First-principles data

With DFT-r2SCAN, we obtain for orthorhombic HfSnS2Te2 (Imma, no. 74) ((001) biaxial strain, ε = -1.2%) a D(E) averaged from about 0.4 eV below to about 0.4 eV above E_F of 0.263 states/eV per atom, an E_strain of 1.513 meV per atom and an average of the two in-plane principal stresses (tension taken as positive) of -0.682 GPa.
With DFT-PBEsol, we obtain for hexagonal La2Te2HF (P-6m2, no. 187) an E_f of -2.03 eV atom⁻¹.
Calculations on tetragonal Hf2NbGa2 (P4/mbm, no. 127) (keeping the Ta2NbGa2 lattice) with LAK yield a calculated energy band gap of 0.00 eV.
Calculations on tetragonal HgF (mercurous fluoride) (I4/mmm, no. 139) (external pressure of 1 GPa) with rev-vdW-DF2 yield an average volume per atom of 18.3 A^3/atom. In the lab, HgF (I4/mmm) at ambient pressure shows a volume of 18.25 Å³/atom (diffraction).
Calculations on tetragonal Sc2YAlN4 (P4mm, no. 99) (keeping the Sc2InAlN4 lattice) with DFT-PBEsol yield a D(E) averaged from about 0.2 eV below to about 0.2 eV above E_F of 0.023 states/eV per atom.
With r2SCAN+D3(BJ), we obtain for trigonal SnPt2S3Se3 (P3m1, no. 156) an average volume per atom of 21.3 A^3/atom.
Calculations on NbCo2Cu (I4/mmm) (on the lattice of MoCo2Cu) with DFT-HSE06 yield a magnetic moment of 0.42 μB/atom.
With DFT-HSE06, we obtain for trigonal LaScCu2O4 (P-3m1, no. 164) a calculated energy band gap of 3.62 eV.
With r2SCAN+D3(BJ), we obtain for monoclinic In4AlN3As2 (Cm, no. 8) (-1% uniaxial strain parallel to [010]) a D(E) averaged from about 0.2 eV below to about 0.2 eV above E_F of 0.072 states/eV per atom.
Calculations on monoclinic Ti2Rh2ZnGa (C2/m, no. 12) with MACE-MPA-0 (machine-learned potential) (remark: without LO-TO splitting) yield a maximum zone-center phonon frequency (no LO-TO splitting) of 253 cm⁻¹.
Calculations on orthorhombic Be2CuScTe4 (Ama2, no. 40) with mBJ yield a calculated energy band gap of 1.13 eV.
Calculations on BaBi (P-6m2) with DFT-PBEsol yield a bulk modulus B of 28 GPa.
Calculations on tetragonal HfMn2As2 (I4/mmm, no. 139) ((110) biaxial strain, ε = +0.5%) with MS1 yield a D(E) averaged from about 0.2 eV below to about 0.2 eV above E_F of 0.725 states/eV per atom.
Calculations on orthorhombic Cs2AuBi (Cmcm, no. 63) with DFT-r2SCAN yield a hole effective mass (harmonic mean over directions) of 1.356 m0.
Calculations on La3LuSc2O9 (P3m1) with SevenNet-0 (machine-learned potential) yield an E_f of -3.40 eV atom⁻¹.
Calculations on cubic Cd3PbTe4 (Pm-3m, no. 221) with TM yield an E_f of -0.28 eV atom⁻¹.